{"formula": "C12H9NOS2", "sg": "P21/c", "case": "at 1 GPa", "xc": "HSE06+D3(BJ)", "calculated band gap [eV]": 3.4}
{"formula": "anti-B-sesquioxide-type Mg3N2", "sg": "C2/m", "xc": "SevenNet-l3i5 (machine-learned potential)", "cell volume per atom [Å^3/atom]": 12}
{"formula": "LaNiO₂", "sg": "No. 166", "xc": "HSE", "magnetic moment [Bohr magnetons per atom]": 0.2}
{"formula": "ZrS", "sg": "No. 189", "xc": "GGA-PBEsol", "cell volume per atom [Å^3/atom]": 19, "experiment": "ZrS (P4/nmm): volume 19.88 Å³/atom (diffraction)"}
{"formula": "Ti₂W₂SSe₇", "sg": "No. 156", "xc": "SOGGA", "calculated band gap [eV]": 0.0}
{"formula": "SrCu₂GeSe₄", "sg": "No. 121", "xc": "r²SCAN", "hole eff. mass (directional harmonic avg.) [mₑ]": 0.633}
{"formula": "Cd₈SSe₂Te₅", "sg": "No. 25", "xc": "GGA-PBEsol", "cell volume per atom [Å^3/atom]": 31}
{"formula": "YGaI₂Cl₂", "sg": "No. 2", "case": "+2% biaxial strain parallel to (001)", "xc": "r²SCAN+rVV10", "strain energy [meV per atom]": 1.721, "avg. in-plane stress (+ = tension) [GPa]": 0.412}